{"formula": "tetragonal Mg3ScAg4", "sg": "P4/mmm, no. 123", "xc": "HSE", "remark": "without LO-TO splitting", "highest optical phonon frequency at Γ [cm-1]": 239}
{"formula": "tetragonal Lu2ScInN4", "sg": "P4/mmm, no. 123", "xc": "PET-MAD-S 1.6 (machine-learned potential)", "remark": "without LO-TO splitting", "highest optical phonon frequency at Γ [cm-1]": 508}
{"formula": "orthorhombic HfNbN2", "sg": "Pmm2, no. 25", "xc": "GGA-PBEsol", "K_0 [GPa]": 291}
{"formula": "MnCo2FeN", "sg": "P4/mmm", "xc": "GGA-PBEsol", "mean atomic volume [A^3/atom]": 10}
{"formula": "hexagonal Sc6RuP2", "sg": "P-62m, no. 189", "xc": "GGA-PBEsol", "remark": "without LO-TO splitting", "highest optical phonon frequency at Γ [cm-1]": 298}
{"formula": "CsKS2", "sg": "Imm2", "xc": "r²SCAN", "remark": "doubtful: two programs disagree under PBEsol", "hole effective mass (harmonic mean over directions) [m₀]": 2.476}
{"formula": "tetragonal ReAg8", "sg": "I4/mmm, no. 139", "xc": "r2SCAN+rVV10", "mean atomic volume [A^3/atom]": 17}
{"formula": "tetragonal BaRh2P2", "sg": "I4/mmm, no. 139", "xc": "DFT-LDA", "remark": "doubtful: it includes the strain energy of another functional's geometry", "formation energy from the elements [eV per atom]": -1.0}
{"formula": "tetragonal Ba2TaSnO6", "sg": "P4/mmm, no. 123", "case": "uniaxial strain ε = -0.75% along [110]", "xc": "HISS", "mean atomic volume [A^3/atom]": 14}
{"formula": "hexagonal TiS2 (titanium disulphide)", "sg": "P63mc, no. 186", "xc": "rVV10", "mean atomic volume [A^3/atom]": 20, "measured": "TiS2 (C2/m): volume = 39.12 Å³/atom (diffraction)"}
{"formula": "rhombohedral GeBi2Se4", "sg": "R-3m, no. 166", "xc": "RS-DDH", "calculated E_g (direct) [eV]": 0.666}
{"formula": "cubic CuPbBi", "sg": "F-43m, no. 216", "xc": "HSE", "lowest optical-branch frequency at the BZ center (negative for an imaginary mode) [cm-1]": 46.56}